W (Im-3m), -1.5% uniaxial strain along [110] by EAM (force field) → volume 15.4 Å³/atom [experimental value: unstrained W (Im-3m): volume 15.85 Å³/atom (298 K, diffraction)]
Cu2SnIn (P-3m1), ordering with P-3m1 symmetry, 25% of pairs unlike by LDA → volume 17.5 Å³/atom
thortveitite-type indium disilicate, uniaxially strained by +1.6% along [001] by r²SCAN → volume 12.1 Å³/atom [experimental value: unstrained In2Si2O7 (C2/m): volume 11.89 Å³/atom (300 K, diffraction)]
Mo2WTaSe8 (P-6m2), biaxial ε∥ = -3%, (0001) plane by rev-vdW-DF2 → volume 19.9 Å³/atom
Y2CoMoO6 (R-3) by PET-OMat-S (machine-learned potential) (remark: not the ground state; doubtful: it relaxed to a cell whose proportions differ from the given one's by over 8%) → volume 12.5 Å³/atom
Ti3CaSr2O9 (Pm) by rigid-ion Morse (force field) → volume 11.8 Å³/atom
Sn6AgCo (R-3) by HISS+SOC → volume 23.9 Å³/atom
Pd3Au4Mn2 (C2/m) by GGA-PBEsol (remark: not the ground state) → volume 15.5 Å³/atom
WZ indium arsenide by r²SCAN → volume 28.5 Å³/atom [experimental value: InAs (F-43m): volume 27.79 Å³/atom (diffraction)]
Pb2Zn5SeTe6 (R3m) by GGA-PBEsol → volume 24.8 Å³/atom
Cs2RbFeF6 (I4/m), spins ferromagnetic by GGA-PBEsol → volume 19.3 Å³/atom
TiSn2HfS8 (C2/m), biaxial ε∥ = +1.2%, (001) plane by PET-MAD-S 1.6 (machine-learned potential) → volume 23.1 Å³/atom
Al7InAs7P (Cm), biaxial ε∥ = +3%, (100) plane by r²SCAN → volume 24.2 Å³/atom
Ge3Si2C (P3m1), biaxial ε∥ = -1%, (10-10) plane by PET-OMAD-S (machine-learned potential) → volume 17.8 Å³/atom
IrPtNi2Si5 (Imm2) by N12 → volume 13.9 Å³/atom
Al3PAs2 (Immm) by GFN1-xTB (tight binding) → volume 16.7 Å³/atom
Mo2W2P5As3 (Cm), at 3 GPa by r²SCAN → volume 15.4 Å³/atom
Pt8Mg (I4/mmm) by GGA-PBEsol → volume 14.9 Å³/atom
AlAu5 (P4/mmm), biaxial ε∥ = -0.8%, (001) plane by SevenNet-l3i5 (machine-learned potential) → volume 17.7 Å³/atom
In7PAs4Sb2 (R3m) by HSE → volume 29.9 Å³/atom
HgMnF2 (C2/m), biaxial ε∥ = +3%, (001) plane by GGA-PBEsol → volume 18.9 Å³/atom
C8H26Al2N4 (P-1), at 3 GPa by r2SCAN+D4 (remark: doubtful: the cell isn't fully relaxed) → volume 7.0 Å³/atom
Nb7Ta (Immm) by PET-MAD-S 1.6 (machine-learned potential) → volume 18.2 Å³/atom
AuFe2Sc3 (P4/mmm) by HSE → volume 16.4 Å³/atom
L10 RhV, at 12 GPa by SCAN → volume 12.7 Å³/atom [experimental value: RhV (P4/mmm) at ambient pressure: volume 13.58 Å³/atom (diffraction)]
PbSnFe (Ima2), ferromagnetic (100) sheets with alternating magnetization by HISS → volume 23.0 Å³/atom
HfTi4N5 (I4/mmm), +2.25% uniaxial strain along [110] by r²SCAN → volume 10.1 Å³/atom
InRh2Mn (P4/mmm), biaxial ε∥ = -1%, (001) plane by GGA-PBEsol → volume 14.7 Å³/atom
CS2 (P42/mnm), at 0.5 GPa by PBEsol+D3(BJ) → volume 22.5 Å³/atom
ZrAg6Al (P4/mmm) by GGA-PBEsol → volume 17.3 Å³/atom
Tl2SeCl4Br2 (I4/mmm) by GGA-PBEsol → volume 27.1 Å³/atom
HgLi2SiS2Se2 (Fmm2) by r²SCAN → volume 22.3 Å³/atom